Simulation summary

* Cs2AgBiF6 (space group Fm-3m): hybrid DFT (HSE06) calculated band gap 4.31 eV
* cherepanovite (rhodium monoarsenide): DFT (r2SCAN) bulk modulus 172 GPa
* hexagonal LaNi₄C (space group P6/mmm): DFT (r2SCAN) volume 12.7 Å³ per atom
* cubic cobalt monochloride (space group Fm-3m): r2SCAN+rVV10 density 5.11 g/cm³, energy above competing phases 489 meV/atom, cohesive energy 3.47 eV/atom
* hexagonal TiMoAl (space group P6₃/mmc): DFT (r2SCAN) density 6.08 g/cm³, energy above competing phases 62 meV/atom, cohesive energy 4.93 eV/atom, states at Fermi level 0.53 per eV per atom
* triclinic NaMnB₂O₅ (space group P-1): r2SCAN+U volume 10.4 Å³ per atom
* LiB3O5 (space group Cm): r2SCANh volume 9.9 Å³ per atom [observed: LiB3O5 (Pna21): volume = 8.95 Å³/atom (223 K, diffraction)]
* 1:2 ordered perovskite barium cobalt niobate: r2SCAN+U largest atomic moment 2.65 μB, magnetisation 0.00 T, lead of parallel spins over the best other order -1 meV per magnetic atom [observed: ordered moment = 1.02 μB (for Co, 0.244 K, neutron powder diffraction), saturation moment per atom = 0.1 μB (powder, in a saturating field, 0.5 K, SQUID magnetometry)]